Calculations on Li<sub>3</sub>TbTl<sub>4</sub> (Im-3m) with PBEsol, at 300 K with vibrations yield a mean atomic volume at room temperature from the PBEsol functional with lattice vibrations of 22.98 Å³/atom.
Calculations on Th3P4-type La<sub>3</sub>Te<sub>4</sub> with PBEsol, at 300 K with vibrations yield a mean atomic volume at room temperature from the PBEsol functional with lattice vibrations of 31.29 Å³/atom. Experimentally, it has a volume of 31.88 Å³/atom (diffraction).
Calculations on Nd<sub>3</sub>ThN<sub>4</sub> (Pm-3m) with PBEsol, at 300 K with vibrations yield a mean atomic volume at room temperature from the PBEsol functional with lattice vibrations of 16.84 Å³/atom.
Calculations on rock-salt HoSb with PBEsol, at 300 K with vibrations yield a mean atomic volume at room temperature from the PBEsol functional with lattice vibrations of 28.32 Å³/atom. As measured, it has a volume of 28.79 Å³/atom (diffraction).